DFT results

LaCuOTe (space group P4/nmm); RPBE; formation energy -1.81 eV atom⁻¹
thiospinel iron chromium sulfide; rev-vdW-DF2; length of lattice vector a 9.827 Å [measured: a = 9.966 Å (daubreeite, spinel type, 298 K, X-ray diffraction)]
rocksalt chromium nitride; r2SCAN0; calculated band-gap energy 2.58 eV
AlNb2C MAX phase; vdW-DF3-opt2 (remark: without LO-TO splitting); highest Γ-point phonon frequency 641 cm⁻¹
iron pyroborate (space group P-1); r2SCAN0; V/N 9.9 Å³/atom
RhLa (space group Cmcm); rVV10; formation energy -0.73 eV atom⁻¹ [measured: formation enthalpy = -113 kJ/mol (298 K, high temperature calorimetry)]
barium nickel fluoride (space group Cmc21); r2SCAN; V/N 14.5 Å³/atom [measured: volume = 14.59 Å³/atom (296 K, diffraction)]
Sr2CaWO6 (space group P21/c), on the r2SCAN structure; G₀W₀@r2SCAN; calculated minimum direct band gap 5.35 eV [measured: optical gap = 3.6 eV (at room temperature, from the onset of optical absorption)]
gamma'-molybdenum monocarbide (space group P63/mmc); HSE06+D3; B0 397 GPa
neodymium gallate (space group Pnma); BEEF-vdW; longitudinal elastic wave velocity 5.96 km s⁻¹; speed of sound (shear) 3.23 km s⁻¹; θD 465 K [measured: Debye temperature = 514.2 K (77 K, from elastic constants, ultrasonic elastic constants)]
Ag8GeS6 (space group Pna21); HSE06+D3; V/N 19.1 Å³/atom [measured: volume = 19.99 Å³/atom (diffraction)]
AgCs2F4 (space group Cmce); r2SCAN0; magnetic moment per atom 0.14 Bohr magnetons per atom [measured: saturation moment per atom = 0.1286 μB (saturation magnetization)]
Ni3MgC (space group Pm-3m); r2SCAN+rVV10; cohesive energy E_coh 4.95 eV atom⁻¹
SnGa4Ba4Se12 (space group P-421c), based on the r²SCAN-rVV10 crystal structure; CAM-B3LYP; calculated minimum direct band gap 5.00 eV [measured: band gap = 2.16 eV (tetragonal)]
tetragonal zircon BiVO4 (space group I41/amd); B3LYP; isotropic modulus of rigidity 38.1 GPa; Young's modulus of a randomly oriented polycrystal 103 GPa; Poisson's ratio (polycrystalline average) 0.350; second-order elastic constant C11 181 GPa; second-order elastic constant C12 44.4 GPa; second-order elastic constant C13 86.5 GPa
kagome Fe3Sn2 (space group R-3m); PBE+D3; formation energy -0.03 eV atom⁻¹